Simulation summary

K₂SnAs₂S₆ (P-3) was studied in r2SCAN+rVV10 shifted to the HSE06 gap, where its n(E ⊥ c) at 589 nm equals 2.91 and its refractive index n in the crystallographic c direction at λ = 589 nm equals 2.35.

RaSr2Mn2Si4O14 (C2) was studied in r2SCAN+U shifted to the HSE06 gap, where its n(589 nm) nearly ⊥ bc equals 1.76, its b-axis refractive index at 589 nm equals 1.77 and its RI at 589 nm (5° from the c axis) equals 1.84.

Within r2SCAN+rVV10 shifted to the HSE06 gap, C₆H₆N₄S₂ (P2₁/c) is found to have a n(589 nm) nearly ⊥ bc of 1.84, a b-axis refractive index at 589 nm of 1.93 and a RI at 589 nm (4° from the c axis) of 2.39.

RbZnP₃O₉ (R32) was studied in r2SCAN shifted to the HSE06 gap, where its n(E ⊥ c) at 589 nm equals 1.53 and its refractive index n in the crystallographic c direction at λ = 589 nm equals 1.51.

La4MnOSe6 (P63mc) was studied in r2SCAN shifted to the HSE06 gap, where its n(E ⊥ c) at 589 nm equals 2.82 and its refractive index n in the crystallographic c direction at λ = 589 nm equals 2.87.

Within r2SCAN shifted to the HSE06 gap, CmMnPO (P4/nmm) is found to have a n(E ⊥ c) at 589 nm of 3.79 and a refractive index n in the crystallographic c direction at λ = 589 nm of 3.23.

Within r2SCAN+U+rVV10 shifted to the HSE06 gap, Cr(NH₃)₃Br₃ (P-1) is found to have a n (λ = 589 nm, E at 30° to a) of 1.85, a RI at 589 nm (31° from the c axis) of 1.87 and a RI at 589 nm (vibration direction 13° from b) of 1.87.

Within r2SCAN shifted to the HSE06 gap + SOC, CsLi₂SbI₆ (R-3) is found to have a n(E ⊥ c) at 589 nm of 2.37 and a refractive index n in the crystallographic c direction at λ = 589 nm of 2.26.

BaSrBiSbO₆ (R3) was studied in r2SCAN shifted to the HSE06 gap, where its n(E ⊥ c) at 589 nm equals 2.22 and its refractive index n in the crystallographic c direction at λ = 589 nm equals 2.16.

Within r2SCAN+rVV10 shifted to the HSE06 gap, C₃₂H₂₈CuN₄O₈ (P-1) is found to have a RI at 589 nm (vibration direction 26° from b) of 1.60, a refractive index (589 nm, nearly ⊥ ab plane) of 2.99 and a n (λ = 589 nm, E at 31° to a) of 3.07.

C14H14N12O6Zn (P-1) was studied in r2SCAN+rVV10 shifted to the HSE06 gap, where its RI at 589 nm (vibration direction 48° from b) equals 1.54, its RI at 589 nm (vibration direction 43° from b) equals 1.80 and its n (λ = 589 nm, E at 39° to a) equals 2.02.

GdVO₂(SeO₃)₂ (P2₁/m) was studied in r2SCAN shifted to the HSE06 gap, where its RI at 589 nm (36° from the c axis) equals 2.12, its n (λ = 589 nm, E at 37° to a) equals 2.13 and its b-axis refractive index at 589 nm equals 2.53.

Within r2SCAN shifted to the HSE06 gap, BiScV₂O₈ (P-3m1) is found to have a n(E ⊥ c) at 589 nm of 2.15 and a refractive index n in the crystallographic c direction at λ = 589 nm of 2.23.

C₁₄H₂₄Cu₂O₁₈ (P-1) was studied in r2SCAN+rVV10 shifted to the HSE06 gap, where its n (λ = 589 nm, E at 48° to a) equals 1.55, its RI at 589 nm (vibration direction 27° from b) equals 1.77 and its RI at 589 nm (43° from the c axis) equals 1.81.

Within r2SCAN+U shifted to the HSE06 gap, MgNi₄O₈ (R-3m) is found to have a n(E ⊥ c) at 589 nm of 3.03 and a refractive index n in the crystallographic c direction at λ = 589 nm of 2.47.

C5H6FN3O3 (P21/m) was studied in r2SCAN+rVV10 shifted to the HSE06 gap, where its b-axis refractive index at 589 nm equals 1.44, its n (λ = 589 nm, E at 42° to a) equals 1.74 and its RI at 589 nm (41° from the c axis) equals 1.97.

TbYbS₃ (Cmcm) was studied in r2SCAN shifted to the HSE06 gap, where its index of refraction for a-polarized light (589 nm) equals 1.53, its b-axis refractive index at 589 nm equals 2.43 and its refractive index n in the crystallographic c direction at λ = 589 nm equals 1.46.

Within r2SCAN+rVV10 shifted to the HSE06 gap, CsRb₂HTe (P4/mmm) is found to have a n(E ⊥ c) at 589 nm of 2.08 and a refractive index n in the crystallographic c direction at λ = 589 nm of 2.10.

When NH4ReO4 (I41/a) is measured, the refractive index is 1.646 (powder, at 589 nm, in the basal plane, grain immersion in white light) and the refractive index is 1.679 (powder, at 589 nm, along c, grain immersion in white light). Within r2SCAN+rVV10 shifted to the HSE06 gap, scheelite-type NH₄ReO₄ (I4₁/a) is found to have a n(E ⊥ c) at 589 nm of 1.85 and a refractive index n in the crystallographic c direction at λ = 589 nm of 1.88.

Pb₃MnBr₈ (C222) was studied in r2SCAN+U+rVV10 shifted to the HSE06 gap, where its index of refraction for a-polarized light (589 nm) equals 2.32, its b-axis refractive index at 589 nm equals 2.21 and its refractive index n in the crystallographic c direction at λ = 589 nm equals 2.39.

Within r2SCAN+rVV10 shifted to the HSE06 gap, NbI₅ (P-1) is found to have a RI at 589 nm (vibration direction 29° from b) of 2.67, a RI at 589 nm (39° from the c axis) of 2.80 and a n (λ = 589 nm, E at 49° to a) of 3.02.

Within r2SCAN shifted to the HSE06 gap, Cu₂WO₄ (P-1) is found to have a RI at 589 nm (vibration direction 52° from b) of 2.59, a n (λ = 589 nm, E at 38° to a) of 2.73 and a RI at 589 nm (38° from the c axis) of 2.81.

Within r2SCAN+rVV10 shifted to the HSE06 gap, InAlF₄ (C2/m) is found to have a n (λ = 589 nm, E at 24° to a) of 1.68, a RI at 589 nm (17° from the c axis) of 1.80 and a b-axis refractive index at 589 nm of 2.40.

NaLiTe (Pnma) was studied in r2SCAN+rVV10 shifted to the HSE06 gap, where its index of refraction for a-polarized light (589 nm) equals 2.41, its b-axis refractive index at 589 nm equals 2.39 and its refractive index n in the crystallographic c direction at λ = 589 nm equals 2.41.